Computed values

| Crystal | Symmetry | System | Theory | Remark | Result | experiment |
|---|---|---|---|---|---|---|
| alpha-LiAlO<sub>2</sub> | - | under biaxial strain of -1.2% in the (0001) plane | rigid-ion Morse (force field) | - | energy relative to the unstrained structure 3.857 meV atom⁻¹; average in-plane stress (tensile positive) -6.614 GPa | - |
| Co<sub>6</sub>VO<sub>8</sub> | R-3m | - | PBE+U | - | lattice parameter a 6.055 Å; lattice parameter c 14.74 Å | - |
| Sr<sub>4</sub>SeS<sub>3</sub> | Pm-3m | - | MACE-MPA-0 (machine-learned potential) | - | polycrystalline shear modulus in the Voigt-Reuss-Hill approximation 30.94 GPa; isotropic Young's modulus in the Voigt–Reuss–Hill (VRH) scheme 75.73 GPa; elastic constant C<sub>11</sub> 100.9 GPa; elastic constant C<sub>12</sub> 18.10 GPa; elastic constant C<sub>44</sub> 25.42 GPa; Poisson's ratio (Hill) 0.224 | - |
| CdHg<sub>4</sub>S<sub>5</sub> | R3m | - | PET-OMAD-S (machine-learned potential) | without LO-TO splitting | highest Γ-point phonon frequency 284 cm⁻¹ | - |
| IrMn | P4/mmm | - | DFT-PBEsol | doubtful | net magnetization 0.49 μB per atom | - |
| TiVO<sub>4</sub> | Pc | - | DFT-r2SCAN | - | DOS within ~0.4 eV of E<sub>F</sub> 0.261 states/eV per atom; spin polarization around the Fermi energy 99.67 %; highest spin moment of any atom 1.040 Bohr magnetons | - |
| SrMgVO<sub>4</sub> | I4mm | at 10 GPa | DFT-PBE | - | volumetric change -6.148 % | - |
| CaMg<sub>2</sub>Sb<sub>2</sub> | P-3m1 | in the CaMg<sub>2</sub>Bi<sub>2</sub> lattice | GW (G0W0 from PBE) | - | calculated band gap 1.56 eV | - |
| EuCuIn<sub>4</sub> | Cmcm | - | PBE+U | - | cell volume per atom 24.7 Å^3/atom | volume 23.38 Å³/atom (diffraction) |
| Bi<sub>2</sub>FeAlO<sub>6</sub> | R-3 | under biaxial strain of +2% in the (0001) plane | DFT-HSE06 | - | net magnetization 0.50 μB per atom | - |
| GeSiC<sub>2</sub> | R3m | - | DFT-PBE | - | bulk modulus B<sub>0</sub> 191 GPa | - |
| CdS | P6<sub>3</sub>mc | in the CdSe lattice | DFT (LDA) | - | electron band mass 0.08 mₑ | unstrained CdS (wurtzite, P63mc): electron mass 0.21 m_e (300 K) |
| InGa<sub>2</sub>P<sub>2</sub>As | P3m1 | - | MACE-MPA-0 (machine-learned potential) | - | formation energy from the elements -0.32 eV/atom | - |
| ScInGaN<sub>3</sub> | Cm | under biaxial strain of -0.8% in the (100) plane | DFT-PBEsol | - | energy relative to the unstrained structure 1.542 meV atom⁻¹; average in-plane stress (tensile positive) -2.017 GPa | - |
| wurtzite InAs | P6<sub>3</sub>mc | under biaxial strain of -3% in the (0001) plane | GFN1-xTB (tight binding) | - | energy relative to the unstrained structure 13.58 meV atom⁻¹; average in-plane stress (tensile positive) -2.601 GPa | - |
| TiSn<sub>2</sub>SSe<sub>5</sub> | P3m1 | - | DFT (LDA) | - | cell volume per atom 22.7 Å^3/atom | - |
| Mn<sub>5</sub>O<sub>8</sub> | C2/m | [010] axis strained uniaxially by -2.4% | DFT-PBEsol | doubtful: this method may have relaxed the cell to another structure than the given one | energy relative to the unstrained structure 5.095 meV atom⁻¹; σ<sub>uniaxial</sub> (tensile > 0) -6.654 GPa | - |
| ScNi6C2Te2 | Pm | - | DFT-r2SCAN | doubtful: it includes the strain energy of another functional's geometry | formation energy from the elements -0.05 eV/atom | - |
| Os<sub>4</sub>GeSi<sub>3</sub> | R3 | under biaxial strain of -1.5% in the (11-20) plane | DFT (LDA) | doubtful | electron band mass 1.20 mₑ | - |
| CdGeBr<sub>6</sub> | R3 | - | PET-OMAD-S+D3(BJ) (machine-learned potential) | - | formation energy from the elements -0.86 eV/atom | - |
| B<sub>2</sub>NP | P-4m2 | - | MACE-MPA-0 (machine-learned potential) | doubtful: it relaxed to a cell whose proportions differ from the given one's by over 8% | elastic constant C<sub>44</sub> 133.7 GPa; Poisson's ratio (Hill) 0.272; theoretical Vickers hardness (H<sub>v</sub>, empirical model) 13.50 GPa; longitudinal wave speed c<sub>L</sub> in a polycrystal 9.543 km s⁻¹; shear sound speed (polycrystalline) 5.338 km s⁻¹; Debye characteristic temperature from elastic data 856.5 K | - |
| ZrTiSi<sub>2</sub> | Pmn2<sub>1</sub> | +2.4% biaxial strain in (001), no Poisson relaxation | DFT (LDA) | - | calculated band gap 0.00 eV | - |
| ZrSe2 | Fm-3m | - | rev-vdW-DF2 | - | average Fermi velocity 3.272 10⁵ m/s | - |
| NiPdAs | P-62m | - | DFT-PBE | - | calculated band gap 0.00 eV | - |